Computed values

1. Ag2HgSnSeS3 (#8): HSE06 with spin-orbit coupling where it matters, at 300 K HSE06 density-of-states hole mass mdh 1.06 m_e
2. LiAg4Zn7In4Te16 (#82): HSEsol net magnetization 0.0 μB per atom
3. Sc4HgS2(0 1 1) (#63): r2SCAN+rVV10 specific surface energy 1.4 J m⁻²
4. Nd5SnTe5 (#12): r2SCAN+rVV10 minimum anti-site pair energy 0.87 eV
5. Nb3B3C (Cmcm): r2SCAN meta-GGA volumetric mass density 7.32 g/cm3, energy above the lowest-energy combination of other phases 2 meV/atom, cohesive energy (E_coh) 7.28 eV/atom, electronic density of states at the Fermi level N(EF) 0.22 per eV per atom
6. ScAg4 (#87): r2SCAN meta-GGA shear elastic modulus 39 GPa, E-modulus 105 GPa
7. BeCdSn2P4 (I-4): derived from HSE06, and from the study of doping limits (r2SCAN, against HSE06's band edges) doping-limit window width 1.23 eV
8. Ag2ZnIn2S5 (#20), neutral missing sulfur atom, S-rich: r2SCAN+rVV10 formation energy E_f 1.6 eV
9. Y2Zr3Si4(3 0 2) (#92): r2SCAN+rVV10 specific surface energy 2.0 J m⁻²
10. In3AlP4 (#215): HSE06 hybrid DFT computed band gap Eg 2.0 eV [expt.: In3AlP4 (alloy, P63mc): band gap 2.05 eV (nanostructure, 300 K, cathodoluminescence)]
11. Sc3SnN (#221): r2SCAN meta-GGA V/N 18 Å³ per atom
12. CaY2O (R-3m): r2SCAN meta-GGA V/N 25 Å³ per atom
13. BiNbO4 (Pnna), interstitial Be: r2SCAN, against HSE06's band edges depth of the donor charge transition level from the CBM 0.82 eV, distance of the deepest charge transition level from the closer band edge 0.82 eV
14. MgCd2O3 (#164): HSE06 hybrid DFT computed smallest direct gap 2.11 eV, computed Eg (with SOC) 2.09 eV, volumetric mass density 6.97 g/cm3, energy above the lowest-energy combination of other phases 53 meV/atom
15. CoGa2Al6 (P-62m), (0001) surface, no spin: r2SCAN meta-GGA specific surface energy 0.9 J m⁻²
16. Ca16Mg7TiBi16 (#1): r2SCAN+rVV10 V/N 31 Å³ per atom
17. LaNi3PdGa(1 1 -2) (#10), no spin: r2SCAN meta-GGA work function Φ 3.9 eV
18. CaGe4O9 (P321): G0W0 with the Bethe-Salpeter equation (from r2SCAN) computed optical bandgap at the G0W0/BSE level 5.56 eV, G0W0-BSE energy of the first direct exciton 5.63 eV, computed exciton binding energy included in the optical gap 0.52 eV
19. MnAl5 (R-3c), (01-12) surface: r2SCAN meta-GGA specific surface energy 1.2 J m⁻²
20. WMnPt6 (P4/mmm), compare: mixture: RPBE GGA-RPBE atomic volume 15.71 Å³ per atom, energy of formation E_f at the RPBE level -0.294 eV/atom, largest magnetic moment on any atom in GGA-RPBE 3.82 Bohr magnetons
21. CsSmCdSe3 (Cmcm), (041) surface: r2SCAN+rVV10 specific surface energy 0.5 J m⁻²
22. zinc-blende AlP (F-43m), carriers: holes: HSE06 without spin-orbit coupling, averaged at 300 K, over all directions HSE06 mean hole effective mass without spin-orbit coupling 0.59 m_e
23. Ca4As2Se (I-42d): HSE06 hybrid DFT heat of formation -1.5 eV/atom
24. Li2Cu3Ga (R-3m): GGA-PBEsol V/N 14 Å³ per atom
25. orthorhombic PdSe2: r2SCAN meta-GGA V/N 23 Å³ per atom [expt.: volume 21.20 Å³/atom (diffraction)]
26. Ti3TaC4(1 0 0) (#221): r2SCAN meta-GGA specific surface energy 1.8 J m⁻²
27. GeAsSe (Pnna): HSE06 hybrid DFT computed band gap Eg 2.3 eV
28. antiferroelectric orthorhombic PbHfO3(0 0 1): r2SCAN meta-GGA electron affinity Eea calculated with a semilocal XC functional 1.55 eV, semi-local DFT ionization potential (IP) 4.89 eV
29. CdAlBiTe (#160): r2SCAN+rVV10 volumetric mass density 5.98 g/cm3, cohesive energy (E_coh) 2.77 eV/atom
30. BaGe3O4 (#190): r2SCAN meta-GGA V/N 17 Å³ per atom
31. In2Si2O7 (C2/m): DD-r2SCANH with spin-orbit coupling DD-r2SCANH minimum direct gap minus fundamental gap 0.13 eV
32. KCdI3 (Pnma): HSE06 hybrid DFT V/N 39 Å³ per atom